RbSrCO₃F (P6̄m2), (112̄0) slab, film thickness 5.3 Å
functional: DFT-HSE06
computed band-gap energy: 4.96 eV

Re2N (P63/mmc), (10-10) surface, 5.0 Å film
functional: DFT-PBE
computed band-gap energy: 0.00 eV

In₃PAsSb (Cm)
functional: vdW-DF
computed band-gap energy: 0.00 eV

In₃GaSb₄ (Cm), (010) slab, film thickness 4.6 Å
functional: DFT-r2SCAN
computed band-gap energy: 1.23 eV

Hf2TiC3 (P-3m1), (10-10) surface, 8.4 Å film
functional: DFT-PBE
computed band-gap energy: 0.00 eV

beta-Si₃N₄ (P6₃/m)
functional: DFT (LDA)
computed band-gap energy: 4.15 eV
expt.: Si3N4 (amorphous): band gap 5.0 eV (stoichiometric)

ZrTaW2Si8 (C222)
functional: DFT-PBEsol
computed band-gap energy: 0.00 eV

SiO₂ (P2₁), (100) slab, film thickness 4.4 Å
functional: HSE06@PBE
computed band-gap energy: 7.36 eV
expt.: bulk SiO2 (P3221): optical gap 9.65 eV (low-loss EELS onset)

Sb₂Se₃ (Pnma)
functional: HSE06@PBE
remark: doubtful: the k-points may have missed a band edge, or a crossing of bands
computed band-gap energy: 1.24 eV
expt.: band gap 1.2 eV (orthorhombic, 0 K, approximate)

PtPdSi₂ (Pmn2₁), (010) slab, film thickness 16.7 Å
functional: RPBE
computed band-gap energy: 0.00 eV

Cs₂PbSnBr₆ (P4/mmm)
functional: DFT-r2SCAN
computed band-gap energy: 0.97 eV

HfSiO4 (F-43m), (110) surface, 11.7 Å film
functional: DFT-HSE06
computed band-gap energy: 1.89 eV
expt.: bulk HfSiO4 (amorphous): band gap 6.0 eV

SnSi₇ (Pmm2)
functional: TPSS
computed band-gap energy: 0.32 eV

BiSbSe₃ (R3m), free-standing 2D crystal, 2-layer stack
functional: DFT (LDA)
computed band-gap energy: 0.34 eV

Cs₂SiP₂ (Ibam)
functional: HSE06@PBE
computed band-gap energy: 2.07 eV

C14 ZrMn₂, (101̄0) slab, film thickness 4.2 Å
functional: r2SCAN+rVV10
computed band-gap energy: 0.00 eV

Cd₄HgS₅ (I4̄m2)
functional: DFT-PBE
computed band-gap energy: 0.66 eV

RuNiSi₄, thin film exposing the (101) face, ≈13-Å-thick layer, film plane {111} in the underlying cubic frame, outermost Si exchanged for Ge
functional: DFT-PBEsol
computed band-gap energy: 0.00 eV

gray tin (Sn), (110) slab, d_slab = 4.7 Å, hydrogen termination
functional: DFT-PBE
computed band-gap energy: 1.20 eV
expt.: bulk Sn (α, Fd-3m): band gap 0.0 eV (0 K)

AlTaO₄ (C2/m), (100) slab, film thickness 17.4 Å
functional: DFT-r2SCAN
computed band-gap energy: 4.22 eV

In4GaSb5 (Cm), (010) surface, 7.0 Å film
functional: DFT-PBE
computed band-gap energy: 0.29 eV
expt.: bulk Ga0.2In0.8Sb (alloy, F-43m): band gap 0.23 eV (polycrystal, 300 K, electrical and optical)

NiCu₂Al (F4̄3m)
functional: DFT-r2SCAN
computed band-gap energy: 0.00 eV

NiCu2Al3 (P-3m1), (10-10) surface, 7.1 Å film
functional: DFT-PBE
computed band-gap energy: 0.00 eV

D019 YAl3 (P63/mmc), (0001) surface, 9.1 Å film
functional: DFT-r2SCAN
computed band-gap energy: 0.00 eV

CdV2O6 (C2/m), (010) surface, 5.4 Å film
functional: DFT-HSE06
computed band-gap energy: 4.16 eV

SnSiO₄ (P2₁/c), (010) slab, film thickness 6.8 Å
functional: DFT-PBEsol
computed band-gap energy: 2.06 eV

LaAlO₃ (I4/mcm)
functional: LAK
computed band-gap energy: 4.21 eV
expt.: LaAlO3 (amorphous): band gap 5.6 eV

TiSi2-type TiGe₂, (010) slab, film thickness 10.8 Å
functional: optB88-vdW
computed band-gap energy: 0.00 eV
expt.: bulk TiGe2 (Fddd): band gap 0 eV (metallic, no gap)

thortveitite-type In₂Si₂O₇
functional: PW91
computed band-gap energy: 3.06 eV

ScHf₃, thin film exposing the (0001) face, around 10 Å in thickness
functional: DFT-PBEsol
computed band-gap energy: 0.00 eV

TiO₂ (P3₂21), (101̄1) slab, film thickness 3.9 Å
functional: DFT-HSE06
computed band-gap energy: 4.27 eV
expt.: bulk TiO2 (phase not stated): band gap 3.1 eV (approximate)

tetragonal SrTiO3 (I4/mcm)
functional: DFT-HSE06
computed band-gap energy: 3.32 eV
expt.: band gap 3.25 eV (perovskite, single crystal, 8 K, time-gated photoluminescence)